Simulation summary

Formula, Symmetry, System, Theory, E_f [eV/atom], experiment
gamma-silver iodide, -, -, r²SCAN+D4, -0.28, formation enthalpy = -14.91 kcal/mol (zinc blende (γ))
BaAg2TiSe4, Pma2, -, DFT (r2SCAN), -1.13, -
BaYCo2O5, P4mm, -, r²SCAN+U, -2.39, "BaYCo2O5 (P4/mmm): formation enthalpy = -2044 kJ/mol (with 5.018 oxygen atoms per formula unit, at 298 K, by solution calorimetry)"
LiCuAuSi, F-43m, -, DFT (r2SCAN), -0.23, -
KMnO2, Cmcm, -, r²SCAN+U+rVV10, -1.96, -
CsNb(PO4)2, C2/m, -, DFT (PBE), -2.42, -
Mn3CrO8, C2/m, -, r²SCAN+U, -1.89, -
palladium(II) bromide, R-3, spin-restricted, r²SCAN+rVV10, -0.40, "PdBr2 (P21/c): formation enthalpy = -104.6 kJ/mol, or -0.3614 eV/atom (single crystal, 298 K)"
TlRuF6, R-3, -, DFT (r2SCAN), -2.09, -
As2Te9Cl4, C2, -, r²SCAN+D4, -0.28, -
CdGaAlTe4, I-4, -, r²SCAN+rVV10, -0.50, -
Sr3Os2Tc2O12, Cm, -, DFT (r2SCAN), -2.03, -
ScPtSi2, Pnma, -, DFT (r2SCAN), -0.90, -
inverse trirutile Cr2WO6, P42/mnm, -, DFT (PBE), -2.05, -
Hf3Ge2SiTe3, Pmmn, -, r²SCAN+rVV10, -0.79, -
LiLaO2, Cmcm, -, DFT (r2SCAN), -2.94, -